First-principles data

ordered HgSe0.5Te0.5 [No. 156] by MACE-MPA-0 (machine-learned potential) → volume 34.1 Å³/atom
Y6ScInN8 [C2/m] by SevenNet-l3i5+D3(BJ) (machine-learned potential) → volume 13.9 Å³/atom
Zr4C3N [No. 221] by GGA-PBEsol → volume 12.5 Å³/atom
InGaAl2Se6 [No. 164] by LDA → volume 23.2 Å³/atom
GaAlNAs [No. 156] by GGA-PBEsol → volume 16.0 Å³/atom
B2 NiAl [Pm-3m] by PW91 → volume 12.1 Å³/atom; vs experimental value: volume = 11.96 Å³/atom (diffraction)
Sc2AlN3 [C2/m] by PET-OMat-S (machine-learned potential) → volume 10.6 Å³/atom
CaH2O2 [No. 164], under biaxial strain of -0.75% in the (0001) plane by PET-OMat-S+D3(BJ) (machine-learned potential) → volume 10.5 Å³/atom; vs experimental value: unstrained CaH2O2 (P-3m1): volume = 11.04 Å³/atom (diffraction)